First-principles data

Within GGA-PBE, delta-TiH2 (space group Fm-3m) is found to have a mean atomic volume of 7.2 Å^3/atom. Measurements on TiH2 (Fm-3m) find a volume of 7.42 Å³/atom (diffraction). ordered Ga₀.₅Al₁.₅O₃ (space group R32) was studied in GGA-PBE, where its mean atomic volume equals 9.1 Å^3/atom. Within rev-vdW-DF2, ordered MoS₀.₂₅Te₁.₇₅ (space group P3m1) is found to have a mean atomic volume of 24.3 Å^3/atom. Within GGA-PBE, Co4AgCu3 (space group I4/mmm) is found to have a mean atomic volume of 12.2 Å^3/atom. Mn₄ZnO₈ (space group C2/m) was studied in MACE-MPA-0 (machine-learned potential), where its mean atomic volume equals 11.9 Å^3/atom. Within SevenNet-0 (machine-learned potential), LaBrCl₂ (space group Pm) is found to have a mean atomic volume of 29.0 Å^3/atom. Within rigid-ion Morse (force field), ordered Sr₀.₅Ba₀.₅TiO₃ (space group P4/mmm) is found to have a mean atomic volume of 12.4 Å^3/atom. Within GGA-PBE, rock-salt silver(I) chloride (space group Fm-3m) (+1.6% biaxial strain in the (111) plane) is found to have a mean atomic volume of 22.3 Å^3/atom. When unstrained AgCl (Fm-3m) is measured, the volume is 21.33 Å³/atom (diffraction). Within GGA-PBEsol, RuPt₂Ni (space group P4/mmm) (-2.4% uniaxial strain along [110]) is found to have a mean atomic volume of 13.3 Å^3/atom. barium monoxide (BaO) (space group P4/nmm) was studied in DFT-LDA, where its mean atomic volume equals 18.9 Å^3/atom. berndtite (tin(IV) sulfide) (space group P-3m1) was studied in DFT-LDA, where its mean atomic volume equals 21.8 Å^3/atom. ordered Sn₀.₅Si₀.₅O₂ (space group Cmmm) (+1.5% biaxial strain in the (010) plane) was studied in MACE-MPA-0 (machine-learned potential), where its mean atomic volume equals 10.5 Å^3/atom. Within GGA-PBE, RbNbF₃ (space group Pm-3m) (at 8 GPa) is found to have a mean atomic volume of 15.2 Å^3/atom. Within PET-OMat-S (machine-learned potential), BiTiAl₂O₆ (space group R3) is found to have a mean atomic volume of 10.6 Å^3/atom. Within r2SCAN meta-GGA, Cd4SSeTe2 (space group P3m1) (-0.75% biaxial strain in the (0001) plane) is found to have a mean atomic volume of 30.8 Å^3/atom. AlB2-type ScZn₂ (at 3 GPa) was studied in SevenNet-0 (machine-learned potential), where its mean atomic volume equals 17.0 Å^3/atom. AIS (AgInS₂) (space group P3m1) was studied in GGA-PBEsol, where its mean atomic volume equals 24.1 Å^3/atom. Measurements on AgInS2 (R-3m) find a volume of 19.76 Å³/atom (diffraction). W₄AlN₅ (space group I4/m) (at 3 GPa) was studied in r2SCAN meta-GGA, where its mean atomic volume equals 9.8 Å^3/atom. Within PET-OMat-S (machine-learned potential), shandite-type Co₃InSnS₂ (-1.5% biaxial strain in the (11-20) plane) is found to have a mean atomic volume of 15.4 Å^3/atom. CoCr₂VO₆ (space group C2) was studied in PBE+U, where its mean atomic volume equals 10.4 Å^3/atom. Within GGA-PBE, Fe₂AlB₂ MAB phase (-1.6% biaxial strain in the (001) plane) is found to have a mean atomic volume of 9.0 Å^3/atom. Measurements on unstrained Fe2AlB2 (Cmmm) find a volume of 9.28 Å³/atom (diffraction). SnSiGe (space group Cm) (+1.6% biaxial strain in the (100) plane) was studied in r2SCAN meta-GGA, where its mean atomic volume equals 26.1 Å^3/atom. TaW₃Si₃Ge (space group Pmm2) was studied in PET-OMAD-S (machine-learned potential), where its mean atomic volume equals 14.9 Å^3/atom. MoSSe (space group P6₃mc) was studied in GFN1-xTB (tight binding) (remark: doubtful: it relaxed to a cell whose proportions differ from the given one's by over 8%), where its mean atomic volume equals 18.9 Å^3/atom.